DFT results

Formula & Space group & Case & experimental value & Theory & Remark & Net magnetic moment [μB per atom] \\
\hline
ScPtCo$_{4}$ & F$\bar{4}$3m & - & - & DFT (PBEsol) & - & 1.05 \\
HfCo$_{2}$Cu & P4/mmm & - & - & DFT-LDA & - & 0.14 \\
Fe2RuCd3 & P4/mmm & - & - & hybrid DFT (HSE06) & - & 1.14 \\
NaOsO$_{3}$ & R$\bar{3}$c & - & - & DFT-LDA & - & 0.00 \\
MnCoRhSn & Pmmm & - & MnCoRhSn (F-43m): saturation moment per atom = 1.208 μB (5 K, SQUID magnetometry) & optB88-vdW & - & 1.20 \\
LaCo$_{2}$SiAs & I4mm & - & - & r²SCAN+rVV10 & - & 0.33 \\
MgCo & P4/mmm & - & - & DFT (r2SCAN) & - & 0.63 \\
ScMnGe & P-62m & - & - & hybrid DFT (HSE06) & - & 1.30 \\
TiReS$_{3}$Se & P3m1 & - & - & DFT-LDA & - & 0.00 \\
CoPt8 & I4/mmm & at 15 GPa & - & PBEsol+SOC & - & 0.40 \\
PbSc$_{2}$RuO$_{6}$ & R3 & +1% (0001) biaxial strain & - & DFT (PBEsol) & - & 0.20 \\
VNb & Fd$\bar{3}$m & at the lattice parameters of TaNb & - & AM05 & doubtful & 0.18 \\
L12 TiCo$_{3}$ & - & +1.5% equibiaxial strain in (001), other strain components zero & - & WC & - & 0.68 \\
ZrVI6 & P-31m & at 2 GPa & - & mBJ & not the ground state & 0.19 \\
Ni$_{3}$PdAg & C2/c & - & - & r²SCAN+rVV10 & - & 0.50 \\
HfVI$_{6}$ & C2/m & -0.75% (0001) biaxial strain & - & DFT-LDA & - & 0.00 \\
γ′-tetrairon nitride & - & - & saturation moment per atom = 1.8 μB & MS-B86bl & - & 2.11 \\
V$_{4}$I$_{3}$Br$_{5}$ & Cm & - & - & DD-r²SCANH & not the ground state & 1.00 \\
Sc3Co2PdAg3Zn3 & Imm2 & - & - & hybrid DFT (HSE06) & - & 0.25 \\
Heusler FeCo$_{2}$Ga & - & +1.6% (001) biaxial strain & unstrained FeCo2Ga (Fm-3m): saturation moment per atom = 1.29 μB (at 4.2 or 5 K) & DFT (r2SCAN) & - & 1.30 \\
LiFeF$_{4}$ & Cmmm & under uniaxial strain of +0.8% in the [100] direction & - & r²SCANh & - & 0.00 \\
W$_{3}$Fe & R$\bar{3}$m & - & - & HISS & - & 0.00 \\
Heusler MnIr$_{2}$Al & Fm$\bar{3}$m & - & - & hybrid DFT (HSE06) & - & 1.08 \\
ScTiFe$_{2}$Re$_{2}$ & Imm2 & - & - & DFT-LDA & - & 0.46 \\